Simulation summary

Li2O (101) surface (space group P4_2/mnm, #136), 10.0 Å slab; HSE06; theoretical minimum vertical band gap: 4.125 eV
SrHN (space group Cmcm), (001) surface, 8.1 Å film; mBEEF; theoretical minimum vertical band gap: 1.667 eV
Y2SSeH2 (11-20) surface (space group P-3m1, #164), 5.6 Å slab; WC; theoretical minimum vertical band gap: 1.644 eV
Cu2HgGeS2Se2 (110) surface (space group Fmm2, #42), 14.0 Å slab; HSE06; theoretical minimum vertical band gap: 0.656 eV
Mg2ZnO3, (001) film, about 13 Å thick ({100} on the underlying cubic axes); HSE06; theoretical minimum vertical band gap: 4.167 eV
CaBi2O4 (space group R-3m, #166); sX-LDA; theoretical minimum vertical band gap: 3.319 eV
NaO (space group Cmce, #64); N12-SX; theoretical minimum vertical band gap: 4.878 eV
Rb4KF5 (100) surface (space group I4/mmm, #139), 5.9 Å slab; HISS+SOC; theoretical minimum vertical band gap: 6.656 eV
SrNiO3 (space group P63mc), (10-10) surface, 4.6 Å film; SOGGA; theoretical minimum vertical band gap: 1.366 eV
GeI2 (space group P6_3mc, #186); LDA; theoretical minimum vertical band gap: 1.750 eV; vs observed: GeI2 (P-3m1): band gap = 2.59 eV (optical measurement)
LiVSe2 (space group R3m, #160); PBEsol; theoretical minimum vertical band gap: 0.804 eV
CaZrO3 (10-11) surface (space group R-3, #148), 9.2 Å slab; HSE06; theoretical minimum vertical band gap: 5.003 eV